DFT results

crystal & symmetry & system & experiment & functional & remark & calculated band gap E$_g$ [eV] \\
\hline
zincblende ZnS & F-43m & ε$_{biax}$ = -1.2% in the (001) plane & unstrained ZnS (sphalerite, F-43m): band gap 3.6 eV & HSE06 & - & 3.48 \\
cubic TiMoCu$_4$ & F-43m & - & - & PBEsol & - & 0.00 \\
tetragonal Ru$_2$IrNi$_2$Al$_5$ & P4mm & ε$_{biax}$ = +2.25% in the (001) plane, all other strains zero & - & PBEsol & - & 0.00 \\
tetragonal Sr$_2$WO$_4$ & I4/mmm & - & - & PBE & - & 0.00 \\
NbW$_2$S$_6$ & - & isolated sheet, uniaxially strained by +2.4% along a shortest lattice vector, transverse dimensions unchanged & - & PBE & - & 0.00 \\
hexagonal WS$_2$ & P6$_3$/mmc & +4.5% strain applied along the [1-100] axis & unstrained WS2 (2H, P63/mmc): band gap 1.35 eV (single crystal, 300 K, indirect, optical absorption) & HSE06 & - & 1.29 \\
tetragonal LiCdPO$_4$ & I-4 & ε$_{biax}$ = +1.6% in the (110) plane, all other strains zero & - & HSE06@PBE & - & 4.72 \\
tetragonal SrBi$_2$TiO$_6$ & P4/mmm & - & - & HSE06 & - & 0.00 \\
monoclinic CdMnTe$_2$ & Cm & - & CdMnTe2 (alloy, F-43m): band gap 2.2 eV (293 K, optical absorption edge) & PBE & - & 0.98 \\
beta-quartz GeO$_2$ & - & - & GeO2 (rutile, P42/mnm): band gap 4.6 eV (single crystal, spectroscopic ellipsometry) & PBE & - & 3.02 \\
stishovite (SiO$_2$) & - & - & optical gap 8.75 eV (single crystal, 290 K, optical absorption threshold) & GW (G0W0 from PBE) & - & 7.77 \\
rhombohedral Zn$_2$InGa$_3$O$_8$ & R-3m & constrained to the Zn$_2$InAl$_3$O$_8$ lattice & - & r2SCAN & - & 3.05 \\
trigonal ordered In$_{0.25}$Ga$_{0.75}$N & P3m1 & - & In0.25Ga0.75N (alloy, P63mc): band gap 2.55 eV (film, 105 nm, 295 K, optical transmission) & HSE06 & - & 1.71 \\
rhombohedral Sr$_5$Al$_9$ & R-3m & - & - & vdW-DF2 & - & 0.00 \\
AlB2N3 & P-3m1 & - & - & r²SCAN+rVV10 & doubtful: so small a gap may close between the k-points & 0.10 \\
LiSbTe2 & Fd-3m & - & - & PBEsol & - & 0.90 \\
Co2AgPd & P-6m2 & +1.6% uniaxial strain along [1-100] & - & PBE & - & 0.00 \\
Zr$_4$Se$_4$TeS$_3$ & - & isolated sheet & - & PBE & - & 0.33 \\
vacancy-ordered double perovskite Cs$_2$SnCl$_6$ & Fm-3m & - & optical gap 4.66 eV (diffuse reflectance) & PBE0@PBE & - & 4.72 \\
ZrPtS$_2$Se$_2$ & - & isolated sheet & - & HSE03 & - & 0.95 \\
GaAlN2 & P3m1 & - & - & GW (G0W0 from PBE) & - & 4.16 \\
tetragonal AgAlSn & I4mm & - & - & PBE & - & 0.00 \\
Zn2SSe & P-4m2 & -1.5% uniaxial strain along [100] & - & GLLB-SC & - & 2.81 \\
B1 LiCl & - & - & band gap 9.5 eV (approximate, exciton absorption not clearly separated, optical absorption) & vdW-DF-C09 & - & 6.50 \\
Mg3Zn2O5 & R-3m & -1.5% uniaxial strain along [0001] & - & PBE & - & 3.08 \\
Y2GeSiO7 & Cm & -1.5% uniaxial strain along [001], other dimensions held & - & PBE & - & 4.45 \\
3R-CaSi2 & R-3m & +2.4% biaxial strain in the (0001) plane & unstrained CaSi2 (3-layer polytype, R-3m): band gap 0 eV (metallic, no gap) & PBEsol & - & 0.00 \\
hexagonal IrCuAl$_6$ & P-6m2 & at p = 5 GPa & - & BLYP & - & 0.00 \\
CsLiCoF4 & P4/mmm & at 3 GPa & - & r2SCAN & - & 0.00 \\
orthorhombic Cd$_3$ZnS$_3$Se & Ima2 & - & - & HSE06@PBE & - & 1.92 \\
monoclinic NiPtAg$_6$Cu$_8$ & Pm & ε$_{biax}$ = +2.4% in the (010) plane, all other strains zero & - & PBEsol & - & 0.00 \\
tetragonal Mg$_2$GeSiN$_4$ & I-4 & - & - & PBE & - & 3.23 \\